| crystal | symmetry | system | theory | result | experiment |
|---|---|---|---|---|---|
| gamma′-V2O5 | Pnma | - | r²SCAN+U | shear modulus 21 GPa; Young's modulus 52 GPa | - |
| Mo4 N3 | Imm2 | (001) surface plane | r²SCAN+rVV10 | surface energy 2.89 J/m² | - |
| fcc Ga | - | - | DFT (r2SCAN) | calculated band gap 0.00 eV | Ga (Cmce): band gap = 0 eV (a metal, no gap) |
| Ge1 O3 Ti1 | R3̄ | - | hybrid DFT (HSE06) | calculated band gap 2.07 eV | - |
| Zr15WO9N16 | R3 | (0001) surface | DFT (r2SCAN) | surface energy 1.31 J/m² | - |
| Ca3 Ge2 S2 | R3̄m | - | DFT (r2SCAN) | formation energy -1.63 eV per atom | - |
| B2 Be1 O7 Y2 | P4̄2₁m | (301) surface plane | DFT (r2SCAN) | surface energy 1.36 J/m² | - |
| Ti5Rh8Ga3 | Cm | - | DFT (r2SCAN) | volume 14.2 Å³ per atom | - |